First-principles data

rVV10 predicts that Ba4BiBrSTe (I-4m2) has an atomic volume of 40.6 Å^3/atom.

SevenNet-l3i5 (machine-learned potential) predicts that Ag2Pt3 (P-3m1) has an atomic volume of 16.4 Å^3/atom.

Measurements on Ba3P6N8O6 (P-3) find a volume of 13.03 Å³/atom (297 K, diffraction). SevenNet-0 (machine-learned potential) predicts that Ba3P6N8O6 (P-3) has an atomic volume of 13.5 Å^3/atom.

SevenNet-0 (machine-learned potential) gives BaCu4O6Pb (C2/m) an atomic volume of 14.9 Å^3/atom.

MACE-MPA-0 (machine-learned potential) predicts that LaLuAg2O2 (Imma) has an atomic volume of 19.5 Å^3/atom.

r2SCAN+D3(BJ)-ATM+SOC predicts that CsSeTeY (R3m) has an atomic volume of 35.5 Å^3/atom.

HSEsol gives B2NiRe (Amm2) an atomic volume of 8.8 Å^3/atom.

r2SCAN gives ScInAlN3 (P3m1) (at 2 GPa) an atomic volume of 10.7 Å^3/atom.